Calculated properties

crystal, symmetry, case, expt., functional, result
NbW5Mo2, #139, "point defect Ti_Nb, 1 in every 4 substituted", -, DFT-r2SCAN, lattice constant a 6.345 Å; unit cell dimension c 6.347 Å; average nearest-neighbor distance at the 8-coordinate dopant site 2.742 Å; relative change in volume per atom -0.469 %
Ti3Nb2W2N7, #156, "point defect Hf_W (site 2 of 2), x_Hf = 12.5%", -, DFT-r2SCAN, lattice constant a 2.899 Å; unit cell dimension c 19.64 Å; average nearest-neighbor distance at the 6-coordinate dopant site 2.203 Å; relative change in volume per atom 0.574 %
RbPO3, #14, -, "a = 6.479 Å (printed as c of the P21/n cell, on the paper's own axes)", DFT-HSE06, lattice constant a 6.581 Å; cell length b 4.276 Å; unit cell dimension c 13.32 Å
BaZn2AlGe, I4mm, -, -, DFT-r2SCAN, lattice constant a 4.499 Å; unit cell dimension c 10.87 Å; D_calc 5.552 g/cc; avg. NN distance r_NN 2.792 Å; separation of the closest pair of atoms 2.631 Å
orthorhombic perovskite SrZrO3, #62, "point defect P_O (site 2 of 2), x_P = 4.17%", -, DFT-HSE06, lattice constant a 5.939 Å; cell length b 8.139 Å; unit cell dimension c 5.901 Å; average nearest-neighbor distance at the 2-coordinate dopant site 2.468 Å; relative change in volume per atom 3.387 %
CdI2, -, "point defect Ag_Cd in a sheet, 1 in every 16 substituted", -, DFT-r2SCAN, lattice constant a 4.293 Å; height difference Δz between the highest and lowest atoms 3.432 Å; average nearest-neighbor distance at the 6-coordinate dopant site 2.986 Å; ΔA_atom/A_atom -0.364 %
TlCu2TaS4, #6, "point defect Zr_Ta, 1 in every 4 substituted", -, DFT-r2SCAN, lattice constant a 5.560 Å; cell length b 7.330 Å; unit cell dimension c 9.640 Å; average nearest-neighbor distance at the 4-coordinate dopant site 2.413 Å; relative change in volume per atom 0.454 %
PbRu2TiO6, #146, "point defect Bi_Pb, 1 in every 4 substituted", -, DFT-r2SCAN, lattice constant a 5.315 Å; unit cell dimension c 14.42 Å; average nearest-neighbor distance at the 3-coordinate dopant site 2.229 Å; relative change in volume per atom 0.045 %
SrAl2Se4, #66, -, "a = 6.27 Å (crystal structure determination, on the paper's own axes)", DFT-r2SCAN, lattice constant a 6.222 Å; cell length b 11.03 Å; unit cell dimension c 11.06 Å
Cd4Hg3S6Se, #8, "point defect Ga_Cd (site 4 of 4), x_Ga = 25%", -, DFT-r2SCAN, lattice constant a 18.09 Å; cell length b 4.245 Å; unit cell dimension c 10.18 Å; average nearest-neighbor distance at the 4-coordinate dopant site 2.375 Å; relative change in volume per atom -1.323 %
Hf3Pt4Si4, C2/m, "Ni substituting for Si (next to 3 Hf and 6 Pt), 1 in 12", -, DFT-r2SCAN, lattice constant a 7.914 Å; cell length b 12.96 Å; unit cell dimension c 3.978 Å; average nearest-neighbor distance at the 9-coordinate dopant site 2.590 Å; relative change in volume per atom 0.195 %
C54 TiSi2, Fddd, "Cd substituting for Si, 6.25% Cd", -, DFT-r2SCAN, lattice constant a 4.836 Å; cell length b 8.309 Å; unit cell dimension c 8.609 Å; average nearest-neighbor distance at the 10-coordinate dopant site 2.762 Å; relative change in volume per atom 3.212 %
Ga5AlAs2Sb4, Pm, -, -, DFT-r2SCAN, lattice constant a 7.328 Å; cell length b 4.238 Å; unit cell dimension c 10.36 Å; angle between the a and c axes of the conventional cell 90.05 deg
BaCuSbSe3, #2, -, -, DFT-r2SCAN, lattice constant a 4.168 Å; cell length b 8.908 Å; unit cell dimension c 9.179 Å
La4CuO7, #12, -, -, DFT-r2SCAN, lattice constant a 13.36 Å; cell length b 4.052 Å; unit cell dimension c 9.205 Å
Zr3CoNi2Al3, -, "(10-10) film, approximately 12 Å thick, indexed in the unit cell of the ordered structure", -, DFT-PBEsol, lattice constant a 3.505 Å; cell length b 6.779 Å; avg. NN distance r_NN 2.506 Å; height difference Δz between the highest and lowest atoms 10.24 Å
Co2Fe3Ni3, #99, -, -, DFT-r2SCAN, lattice constant a 3.475 Å; unit cell dimension c 7.367 Å; D_calc 8.612 g/cc; avg. NN distance r_NN 2.457 Å; average nearest-neighbor distance around Co (CN = 12) 2.508 Å
HfGaF5, #15, "point defect Ta_Hf, 1 in every 4 substituted", -, DFT-PBEsol, lattice constant a 9.534 Å; cell length b 7.481 Å; unit cell dimension c 8.005 Å; average nearest-neighbor distance at the 6-coordinate dopant site 1.989 Å; relative change in volume per atom -2.097 %
Rb2Zn3O4, #15, -, -, DFT-r2SCAN, lattice constant a 15.21 Å; cell length b 6.492 Å; unit cell dimension c 5.737 Å
AlB2-type YB2, -, -, "a = 3.29, c = 3.835 Å (AlB2 type)", DFT-r2SCAN, lattice constant a 3.298 Å; unit cell dimension c 3.866 Å
PdRhSe3, #148, "point defect Sc_Rh, 1 in every 6 substituted", -, DFT-r2SCAN, lattice constant a 6.420 Å; unit cell dimension c 16.96 Å; average nearest-neighbor distance at the 6-coordinate dopant site 2.652 Å; relative change in volume per atom 2.020 %
GaPOS3, P1, "Cl substituting for O, 16.7% Cl", -, DFT-HSE06, lattice constant a 5.434 Å; cell length b 5.654 Å; unit cell dimension c 5.706 Å; ⟨d_NN⟩ at the dopant site 2.194 Å; relative change in volume per atom 2.850 %
Sc4ZrAg3, #123, -, -, DFT-r2SCAN, lattice constant a 3.329 Å; unit cell dimension c 15.10 Å
BaTe, Pm-3m, -, -, DFT-r2SCAN, lattice constant a 4.242 Å